Benchmark for Li2B2Se5 (C2/c)

Volume: calculated: HSE06+D3 17.31 Å³/atom; r2SCAN 18.6 Å³/atom; r2SCAN+rVV10 18.28 Å³/atom; the RPA on the volume (on r2SCAN's orbitals) 18.28 Å³/atom | experiment: 18.25 Å³/atom (diffraction)